According to EAM (force field), monoclinic Ag4Al7(001) surface [#12] (13.1 Å thick film) has a surface energy per unit area of 1.13 J/m².

At the hybrid DFT (HSE06) level, monoclinic YAgS2(100) surface [#10] (13.0 Å thick film) shows a calculated VBM–CBM gap of 3.08 eV.

At the HSEsol level, trigonal CuZnTe2(11-20) surface [#156] (6.2 Å thick film) shows a work function of 5.74 eV.

At the r²SCAN+D3(BJ)-ATM level, a (001) slab of tetragonal K2UO4 (potassium uranate) [#139] (19.8 Å thick film) shows a valence band maximum below the vacuum level of 4.18 eV.

According to HISS, the (110) surface of La2H5 [I41/amd] (5.8 Å film) (remark: doubtful: it includes the strain energy of another functional's geometry) has a surface energy per unit area of 0.89 J/m².

According to DFT (PBEsol), FeSb2 [Pnnm] has a cell volume per atom of 19.3 Å³/atom. As measured, FeSb2 (Pnnm) has a volume of 20.32 Å³/atom (diffraction).

According to r²SCAN+rVV10, CsCl-type PdIn has a D(E) averaged from about 0.4 eV below to about 0.4 eV above EF of 0.316 states/eV per atom.

According to DFT (PBEsol), hafnium incorporated on the strontium sublattice (14-fold site) in orthorhombic Sr3Pd [#63] (1/18 substitution) has an energy of substitution of 1.88 eV.

At the hybrid DFT (HSE06) level, orthorhombic SrAg2In5(100) surface [#71] (11.0 Å thick film) (remark: doubtful: it includes the strain energy of another functional's geometry) shows a surface energy per unit area of 0.59 J/m².

At the WC level, the (001) surface of Ti3Nb2 [I4/mmm] (7.3 Å film) (remark: doubtful: it includes the strain energy of another functional's geometry) shows a surface energy per unit area of 1.85 J/m².

At the vdW-DF-cx level, tetragonal MgLaRhSi2(100) surface [#119] (6.2 Å thick film) (remark: doubtful: it includes the strain energy of another functional's geometry) shows a surface energy per unit area of 1.75 J/m².

At the hybrid DFT (HSE06) level, an atomically thin sheet of InS (indium monosulfide) shows a calculated largest spacing between adjacent energy levels near the Fermi level of 2.592 eV and a calculated energy gap between occupied and unoccupied states of 2.592 eV.

At the DFT (r2SCAN) level, a neutral Ga vacancy (site 1 of 2) in Mg3Ga2Si3N8 [P-4] (32-atom cell, from the pure elements) shows a formation enthalpy of 7.62 eV.

According to r²SCAN+SOC, iridium incorporated on the rhodium sublattice in tetragonal RhSn2 [#140] (1/8 substitution) has a D(E) averaged from about 0.4 eV below to about 0.4 eV above EF of 0.347 states/eV per atom.

At the DFT (r2SCAN) level, cubic Ni4SnGeS8 [#216] shows a D(E) averaged from about 0.4 eV below to about 0.4 eV above EF of 0.723 states/eV per atom and a formation energy referenced to the Fd-3m phases of Ni2GeS4 and Ni2SnS4 of 6.362 meV per atom.

According to r²SCAN+rVV10, a (010) slab of orthorhombic NaO (sodium peroxide) [#71] (9.7 Å thick film) has a surface energy per unit area of 0.66 J/m².